Compound  Space group  Case  Theory  Remark  Result  lab value
B11 AgZr  -  -  PET-OMat-S (machine-learned potential)  -  C44 68.17 GPa; Hill-averaged Poisson ratio 0.302; polycrystalline longitudinal sound velocity 4.417 km/s; transverse elastic wave velocity in the polycrystal 2.351 km/s; Debye temperature derived from elastic moduli 286.8 K  -
rhombohedral ordered In0.5GaAl0.5O3  R3, #146  (0001)-plane biaxial strain: +0.5%  r2SCAN+D3(BJ)  -  calculated minimum vertical band gap 3.092 eV  -
YAlN2  P4/mmm  -  PET-MAD-S 1.6+D3(BJ) (machine-learned potential)  -  lowest zone-center optical phonon frequency (negative if imaginary) -322.0 1/cm  -
periclase (MgO)  -  -  PBE+D3  -  calculated band-gap energy 4.73 eV  band gap = 7.8 eV (direct)
cubic TiBaO3  -  -2.4% equibiaxial strain in (001), other strain components zero  PBEsol  without LO-TO splitting  highest Γ-point phonon frequency 518 1/cm  unstrained TiBaO3 (P4mm): highest zone-centre phonon = 515 cm⁻¹ (single crystal, Raman)
ErCoAuB2  I-4m2  -  PBEsol  -  V/N 12.2 Å³/atom  -
orthorhombic K2S  Pnma, #62  -  PBEsol  -  conduction-band effective mass 0.31 m_0  -
ZnTe  F-43m  -  PBE  -  conduction-band effective mass 0.09 m_0  electron mass = 0.12 m_e (cubic (Td), single crystal)
InSn  Pm-3m  -  revPBE  -  density of states N(E) averaged over approximately EF ± 0.2 eV 0.510 states/eV per atom; mean carrier speed at the Fermi energy 13.41 10⁵ m/s  -
hexagonal SnS  P6_3mc, #186  -  rev-vdW-DF2  -  density 4.767 g/cc; nearest-neighbor distance averaged over all atoms 2.705 Å; unit cell dimension a 3.908 Å; c-axis length 7.943 Å  SnS (herzenbergite, Pnma): density = 5.197 g/cm³ (calculated from cell, X-ray)
B2 W0.5Mo0.5  Pm-3m, #221  -  PBE  -  density of states N(E) averaged over approximately EF ± 0.2 eV 0.513 states/eV per atom; mean carrier speed at the Fermi energy 6.434 10⁵ m/s; ħω_p (directional average) 7.599 eV; directionally averaged resistivity–mean free path product 7.069 10⁻¹⁶ Ω m²  -
Bi3Se4  R-3m  +0.8% uniaxial strain along [1-100]  LDA  -  density of states N(E) averaged over approximately EF ± 0.2 eV 0.409 states/eV per atom; stress along the uniaxial loading direction (positive for tension) -0.056 GPa  -
orthorhombic VTl5F9  Pmc2_1, #26  -  PBE+U  -  V/N 20.5 Å³/atom  -
monoclinic SnCSi2O8  C2, #5  (001)-plane biaxial strain: -0.75%  SCAN  -  conduction-band effective mass 0.66 m_0  -
orthorhombic ordered Ba0.5Ca0.5TiO3  Amm2, #38  -  rSCAN  -  hole effective mass mh* harmonically averaged over directions 1.282 m_0  -
cubic AlNiRhRu  F-43m, #216  -  PET-OMat-S (machine-learned potential)  -  bulk modulus K 203 GPa  -
orthorhombic Ru2BiKO6  Imm2, #44  -4.5% [001] uniaxial strain  rSCAN  -  net spin moment 0.40 μB/atom  -
perovskite CdCsF3  -  (111)-plane biaxial strain: +3%  GW (G₀W₀@PBE)  -  calculated band-gap energy 5.90 eV  -
hexagonal MoTaS4  P-6m2, #187  (0001)-plane biaxial strain: -2%  PBE+D3(BJ)  -  density of states N(E) averaged over approximately EF ± 0.2 eV 0.386 states/eV per atom; E_strain 13.46 meV per atom; mean in-plane stress σ∥ (positive = tensile) -5.854 GPa  -
monoclinic CoFe3B4  Pm, #6  -  PET-OMat-S (machine-learned potential)  -  lowest zone-center optical phonon frequency (negative if imaginary) 196.4 1/cm  -
hexagonal WNbTe4  P-6m2, #187  +3.6% [1-100] uniaxial strain  PBE  -  density of states N(E) averaged over approximately EF ± 0.2 eV 0.555 states/eV per atom  -
tetragonal CuIr2  I4/mcm, #140  -  PET-OMAD-S (machine-learned potential)  -  V/N 13.4 Å³/atom  -
rhombohedral AlB5N6  R32, #155  (0001)-plane biaxial strain: -2%  revPBE+D3(BJ)  -  hole effective mass mh* harmonically averaged over directions 0.984 m_0  -
tetragonal TaLuO4  P-4m2, #115  -  PBE  -  density 10.14 g/cc; nearest-neighbor distance averaged over all atoms 2.079 Å; unit cell dimension a 3.570 Å  TaLuO4 (phase not stated): density = 9.75 g/cm³